HSE06+D3 gives C₂ZnN₂S₂ [C2/m] (pressurized to 0.5 GPa) a calculated E_g of 2.60 eV.
CHGNet 0.3.0 (machine-learned potential) gives Ag₃Zn₆Ga₂BO₁₂ [I222] ((010) in-plane biaxial strain of +2.25%) a total energy per atom referenced to zero strain of 3.581 meV atom⁻¹ and a mean in-plane stress σ_∥ (positive = tensile) of 2.141 GPa.
HSE06 hybrid DFT gives RhNiAl [P3m1] a calculated E_g of 0.00 eV.
MACE-MPA-0 (machine-learned potential) predicts that TiWNiSi₃ [Amm2] (remark: doubtful: it relaxed to a cell whose proportions differ from the given one's by over 8%) has a ΔH_f of -0.35 eV per atom.
WC gives CaCu₄In [F4̄3m] ((110) in-plane biaxial strain of +1%) a density of states within about 0.2 eV of the Fermi energy of 0.458 states/eV per atom.
r2SCAN+rVV10 gives Tl₂SnF₂Cl₄ [C2/m] ((001) in-plane biaxial strain of +1%) a cell length a of 9.102 angstrom, a b-axis lattice constant of 9.948 angstrom, a length of lattice vector c of 6.627 angstrom, a ρ of 5.355 g cm⁻³, a mean nearest-neighbour distance of 2.393 angstrom and a d_min(Tl–first shell) of 2.906 angstrom.
r2SCAN meta-GGA predicts that KNaUCl₆ [Cm] (remark: doubtful: it includes the strain energy of another functional's geometry) has a ΔH_f of -2.16 eV per atom. As measured, KNaUCl6 (phase not stated) has a formation enthalpy of -452 kcal/mol (298 K).
MACE-MPA-0 (machine-learned potential) gives Mg₆MnAs₂ [P6̄2c] (remark: not the ground state) a transverse acoustic velocity v_T in polycrystalline form of 2.333 km/s and a Θ_D (elastic) of 286.6 K.
r2SCAN meta-GGA gives Mg₅Pd₄Pt [P4/mmm] a ρ of 7.911 g cm⁻³, a mean nearest-neighbour distance of 2.726 angstrom, a cell length a of 3.041 angstrom, a length of lattice vector c of 16.85 angstrom and an average distance from the Pt site to its 8 nearest neighbors of 2.720 angstrom.
M05 predicts that CdZn₄S₂Se₃ [R3m] ((0001) in-plane biaxial strain of +2.4%) has a calculated E_g of 3.09 eV.
HSE06+D3(BJ) predicts that C₂₆H₂₈N₄O₂ [P2₁/c] (pressurized to 0.5 GPa) (remark: doubtful: the cell isn't fully relaxed) has a calculated smallest valence-to-conduction band gap at the same k-point of 2.772 eV.
MACE-MPA-0 (machine-learned potential) predicts that Pd2AuBi4 [R-3m] has a ΔH_f of -0.24 eV per atom.
HSE06 hybrid DFT gives SrNi2Ga2 [P4/nmm] a density of states within about 0.2 eV of the Fermi energy of 0.456 states/eV per atom and a total-energy difference E − E_I4/mmm of 0.86 meV atom⁻¹.
PET-OMat-S (machine-learned potential) predicts that Ru₄Pt [Immm] has an incompressibility of 279 GPa.
DFT-LDA gives CdSn₂ZnO₄ [Imm2] a calculated smallest valence-to-conduction band gap at the same k-point of 1.000 eV.
PET-MAD-S 1.6 (machine-learned potential) predicts that TaC [P6₃/mmc] (relaxed from the NiAs structure type) has an incompressibility of 244 GPa. Measurements on TaC (Fm-3m) find a bulk modulus of 330 GPa.
HSE06 hybrid DFT predicts that Li₃SbS₃ [R3̄] ((0001) in-plane biaxial strain of +2%) has a calculated smallest valence-to-conduction band gap at the same k-point of 2.958 eV.
Stillinger-Weber (force field) predicts that Cd₃HgSSe₃ [Pm] has a Voigt–Reuss–Hill shear modulus of 29.82 GPa, a VRH Young's modulus of 75.85 GPa, a Poisson's ratio (Hill) of 0.272, a polycrystalline longitudinal sound velocity of 3.920 km/s, a transverse acoustic velocity v_T in polycrystalline form of 2.195 km/s and a Θ_D (elastic) of 242.3 K.
optB86b-vdW+SOC predicts that Fe₁₃CoIr₂ [P4/mmm] has a magnetization M of 2.16 μB/atom.
HSE06 hybrid DFT predicts that NbV3Mo2Si2 [Pmm2] (+0.5% uniaxial strain along [010]) has a density of states within about 0.2 eV of the Fermi energy of 0.307 states/eV per atom, a total energy per atom referenced to zero strain of 0.424 meV atom⁻¹ and a longitudinal stress in uniaxial tension (+) or compression (−) of 1.940 GPa.
HSE12 gives 1T-HfS₂ (+1% strain applied along the [0001] axis) a calculated E_g of 2.24 eV. When unstrained HfS2 (1T, CdI2-type, P-3m1) is measured, the band gap is 1.99 eV (300 K, optical absorption).
PET-OMat-S (machine-learned potential) gives CuNi₅Al₂ [I4/mmm] (remark: without LO-TO splitting) a highest-frequency Γ mode without LO–TO splitting of 342 cm-1.
vdW-DF2 gives C22H18B2 [P21/c] (at 2 GPa) an effective mass of electrons of 1.67 m_0.
HSE06 hybrid DFT predicts that Sr₈TiRuO₁₂ [R3̄] has a calculated E_g of 2.08 eV.